Calculations on a sheet of WMoO6 (-2.4% uniaxial strain along a shortest lattice vector) with PBE (remark: doubtful) yield an ionization energy of 8.2 eV.
As measured, unstrained NiTiO3 (R-3) has an ordered moment of 2.25 μB (for Ni). Calculations on ilmenite NiTiO₃ (R3̄) (+2.4% axial strain along [11̄00] at fixed cross-section) with PBE yield a largest spin moment on one atom of 1.536 μB, an energy relative to the unstrained cell of 5.224 meV/atom and a uniaxial stress, positive in tension of 7.095 GPa.
In experiments on VC (Fm-3m), the volume is 9.14 Å³/atom (diffraction). With r²SCAN, we obtain for rock-salt VC (Fm3̄m) a volume of 9 Å³/atom.
Calculations on NaTl-type LiCd with PBEsol yield a volume of 18 Å³/atom.
With rVV10, we obtain for Ge₄S₂TeSe (Pm) a lattice constant a of 4.592 Å, a lattice constant b of 3.922 Å, a lattice constant c of 11.13 Å, a density of 4.652 g/cm³, a mean distance to the nearest neighbour of 2.537 Å and a β of the conventional cell of 91.04 °.
With LDA, we obtain for TiMn2 (P63/mmc) a density of states within about 0.4 eV of the Fermi level of 1.286 states/eV per atom.
Experiment gives RuSi (P213) a band gap of 0.26 eV (electrical transport). With PBE, we obtain for FeSi-type RuSi (P2₁3) a computed smallest direct gap of 0.335 eV.
Calculations on Zr2CSn MAX phase (P63/mmc) with PET-OMAD-S (machine-learned potential) yield a volume of 18 Å³/atom.
Calculations on the cesium manganese vanadium oxide Cs₂MnV₄O₁₃ (I4mm) with PBE+U yield a formation energy of -2.2 eV/atom.
With PET-MAD-S 1.6 (machine-learned potential), we obtain for the strontium zinc nitride SrZn₂N₂ (P2/m) a volume of 15 Å³/atom.
When TiB2 (P6/mmm) is measured, the density is 4.52 g/cm³ (AlB2 type, X-ray density) and a = 3.032, c = 3.231 Å (hexagonal). Calculations on hexagonal TiB₂ with PBEsol yield a density of 4.593 g/cm³, a mean distance to the nearest neighbour of 1.948 Å, a lattice constant a of 3.018 Å, a lattice constant c of 3.185 Å and a mean distance from the Ti site to its 12 nearest neighbours of 2.360 Å.
With revPBE, we obtain for the barium zirconium hafnium oxide Ba₃ZrHf₂O₉ (P4/mmm) (uniaxially strained by +1.5% along [001]) (remark: doubtful) a hole mass (harmonic mean over directions) of 1.196 m_e.
Calculations on the indium aluminum antimonide In₃Al₅Sb₈ (Cm) with PBEsol yield a volume of 31 Å³/atom.
With PBE+U, we obtain for Eu3Sm2Sn3 (P63/mcm) a lattice constant a of 9.420 Å and a lattice constant c of 7.073 Å.
With PET-OMat-S (machine-learned potential), we obtain for L10 PtMn (uniaxially strained by +1% along [001]) (remark: doubtful: it relaxed to a cell whose proportions differ from the given one's by over 8%) an energy relative to the unstrained cell of 0.552 meV/atom and a uniaxial stress, positive in tension of 1.151 GPa.
As measured, unstrained LaFe4P12 (Im-3) has a density of 5.08 g/cm³ (X-ray density, X-ray diffraction). Calculations on filled skutterudite LaFe₄P₁₂ (+2.25% biaxial strain parallel to (001)) with PBEsol yield a density of 5.076 g/cm³, a mean distance to the nearest neighbour of 2.284 Å, a shortest distance from La to its first shell of neighbours of 2.955 Å, a longest distance from La to its first shell of neighbours of 3.392 Å and a strain normal to the (001) plane of -0.997 %.
Calculations on intermetallic CaMg (Pm3̄m) with MEAM (force field) yield an energy relative to the R-3m order of -85.78 meV/atom.
Calculations on HfTa2Nb4N7 (Cm) with r²SCAN yield a computed band gap of 0.0 eV.
Calculations on intermetallic FeCoPt₂ (Fm3̄m) with revPBE (remark: not the ground state) yield a density of states within about 0.2 eV of the Fermi level of 1.376 states/eV per atom, a mean Fermi velocity of 2.612 10⁵ m/s, a spin polarisation near the Fermi level of -82.37 % and a largest spin moment on one atom of 3.219 μB.
Calculations on Lu2Si3N4O3 (P-421m) with PBE yield a lowest optical phonon at the zone centre (negative if imaginary) of 52.16 cm⁻¹.
With r²SCAN, we obtain for the cobalt nickel boride CoNi₂B₃ (C2/m) (under 3 GPa pressure) a computed band gap of 0.0 eV.
With PBE+U, we obtain for Rb2MnFe3F10 (P-1) a formation energy of -2.8 eV/atom.
Calculations on Pb₅STe₄ (I4/mmm) (+1.5% biaxial strain parallel to (001)) with r²SCAN yield a computed band gap of 0.8 eV.
In the lab, LaZn2 (Imma) at ambient pressure shows a volume of 23.00 Å³/atom (diffraction). With CHGNet 0.3.0 (machine-learned potential), we obtain for intermetallic LaZn₂ (P6/mmm) (under 2 GPa pressure) (remark: doubtful: it relaxed to a cell whose proportions differ from the given one's by over 8%) a volume of 23 Å³/atom.